First-principles data

[PBEsol] Ti2GdNaO6 (I-42m): formation energy = -3.11 eV per atom
[HSE03] VLi2Te2 (P-4m2): largest spin moment on one atom = 2.678 μB
[PBE] Te (Pm-3m), -2.4% biaxial strain in the (001) plane: volume = 31.7 Å³ per atom [measured: unstrained Te (P3121): volume = 33.94 Å³/atom (diffraction)]
[LDA] wurtzite zinc oxide, P = 5 GPa: volume = 11.2 Å³ per atom [measured: ZnO (P63mc) at ambient pressure: volume = 11.90 Å³/atom (298 K, diffraction)]
[PBE+D3(BJ)] BiMoBr (P-6m2): calculated band gap = 0.00 eV
[rev-vdW-DF2] CoAgAl (I4mm) (remark: doubtful): density of states within about 0.2 eV of the Fermi level = 0.469 states/eV per atom
[LDA] In2AgN (P4/mmm) (remark: doubtful: it includes the strain energy of another functional's geometry): formation energy = 0.69 eV per atom
[MACE-MPA-0+D3(BJ) (machine-learned potential)] sulvanite-type Cu3VTe4 (P-43m): volume = 23.9 Å³ per atom
[r2SCAN] Pt2GeSi (Pmc21), +3% equibiaxial strain in (001): volume = 16.3 Å³ per atom
[MACE-MPA-0 (machine-learned potential)] CoIrRuW (Pmmm), -0.75% [100] uniaxial strain (remark: without LO-TO splitting): highest zone-center phonon frequency = 205 cm⁻¹
[PBEsol] MnVAs2Br2 (Pm), +1.5% shear strain between [010] and [001]: largest spin moment on one atom = 2.952 μB, energy relative to the unstrained cell = 0.438 meV/atom, shear stress = 0.465 GPa
[AM05] NiCoPd2 (P3m1): density of states within about 0.2 eV of the Fermi level = 1.250 states/eV per atom, mean Fermi velocity = 2.812 10⁵ m/s, spin polarisation near the Fermi level = -67.81 %, largest spin moment on one atom = 1.903 μB
[PBE+U] Nb3Co2K3O12 (P-62m): largest spin moment on one atom = 2.850 μB
[GLLB-SC] HfSiC2 (R3m) (remark: doubtful): mean electron effective mass = 0.55 electron masses
[rSCAN] wurtzite lanthanum nitride (P63mc): calculated smallest direct gap = 1.760 eV
[r2SCAN] 51R-silicon carbide, +1.5% [0001] uniaxial strain: mean transverse strain = -0.111 %